(100)-oriented RbLiS surface (No. 129), 8.7 Å thick layer by HSE06@PBE -> electron affinity 1.34 eV
InGaAlSb3 (Imm2), (100) surface, 8.9 Å film by PBEsol -> electron affinity 4.02 eV
(100)-oriented Ga₂AlAs₃ surface (No. 44), 10.2 Å thick layer by rSCAN -> electron affinity 4.27 eV
HfSSe, sheet, under +2.4% of biaxial strain in its plane by HSE03 (remark: doubtful) -> electron affinity 4.81 eV
(010)-oriented beta-digallium triselenide surface (No. 9), 17.5 Å thick layer by PBE0@PBE -> electron affinity 3.42 eV
(112̄0)-oriented ordered ZnS₀.₂Se₀.₈ surface (No. 160), 6.0 Å thick layer by PBE -> electron affinity 3.77 eV
(112̄0)-oriented ordered AlP₀.₅As₀.₅ surface (No. 160), 13.8 Å thick layer by HSE06 -> electron affinity 4.39 eV
BiSbSe₂Te (No. 160), sheet, 3L by SCAN -> electron affinity 4.85 eV
lead(II) selenide (PbSe), sheet by HSE06@PBE -> electron affinity 3.11 eV
magnesium metatitanate (MgTiO₃), (0001) film, approximately 9 Å thick, with Sn on the outermost Ti sites by LAK -> electron affinity 3.42 eV
ZnSiN2 (P3m1), (11-20) surface, 9.1 Å film by PBE -> electron affinity 4.01 eV
ZnSnSb2 (I-42d), (110) surface, 4.4 Å film by HSEsol -> electron affinity 4.24 eV
(100)-oriented CoNbO₄ surface (No. 12), 11.5 Å thick layer by PBEsol -> electron affinity 6.76 eV
monoclinic HfO2 (P21/c), (010) surface, 10.4 Å film by PBE -> electron affinity 1.97 eV [experimental value: HfO2 (phase not stated): electron affinity = 2.5 eV]
ordered GaTe₀.₅Se₀.₅ (No. 8), sheet, 1 ML by r2SCAN+D3(BJ) (remark: doubtful) -> electron affinity 3.92 eV
BiSb₅Se₃Te₆ (No. 8), sheet, 1 ML by HSE06@PBE -> electron affinity 4.15 eV
Al2SeS (R3m), sheet, 2 layers by PBE+D3(BJ) (remark: doubtful) -> electron affinity 4.03 eV
(100)-oriented monoclinic gallium(III) oxide surface, 18.2 Å thick layer by rSCAN -> electron affinity 4.92 eV [experimental value: electron affinity = 4 eV (single crystal, (100) face, photoemission spectroscopy)]
cesium hexachlorogermanate (Cs₂GeCl₆) (No. 225), (111)-oriented surface, 11.4 Å thick layer by PBE -> electron affinity 4.17 eV
(112̄0)-oriented wurtzite aluminum arsenide surface, 16.2 Å thick layer by RPBE -> electron affinity 3.52 eV [experimental value: AlAs (F-43m): electron affinity = 3.5 eV (300 K)]
(100)-oriented alpha-cadmium sulphate surface, 13.2 Å thick layer by r2SCAN+D3(BJ) -> electron affinity 4.62 eV
(010)-oriented Ga₂AlP₃ surface (No. 44), 11.7 Å thick layer by LDA -> electron affinity 4.54 eV
(110)-oriented germanium-IV surface, H-capped slab of thickness 4.9 Å by BLYP -> electron affinity 3.26 eV
In2SeS (R3m), sheet, 2 layers by PBE+D3(BJ) (remark: doubtful) -> electron affinity 4.85 eV
BaS, (110) film, about 11 Å thick by HSE06@PBE -> electron affinity 1.79 eV
tungsten sulfoselenide (WSeS) (No. 12), sheet, 1 ML by PBE+D3(BJ) -> electron affinity 3.52 eV
BiSb₃Se₃Te₃, neutral Se-site vacancy (next to 2 Bi and 4 Sb) in a sheet, cell size N_atoms = 20 by HSE06 (remark: doubtful) -> electron affinity 3.99 eV
(101̄1)-oriented BaAg₂S₂ surface (No. 164), 13.5 Å thick layer by PBE -> electron affinity 3.86 eV
SnGe3 (C2/m), (001) surface, 7.2 Å film, hydrogen-capped by PBE+D3(BJ) -> electron affinity 3.81 eV
(112̄0)-oriented ordered Mg₀.₅Cd₀.₅S surface (No. 160), 6.1 Å thick layer by PBEsol -> electron affinity 3.68 eV
wulfenite (PbMoO4) (I41/a), (001) surface, 12.0 Å film by PBEsol -> electron affinity 4.48 eV
(100)-oriented Ga₃P₂As surface (No. 119), 5.8 Å thick layer by HSE06@PBE -> electron affinity 4.74 eV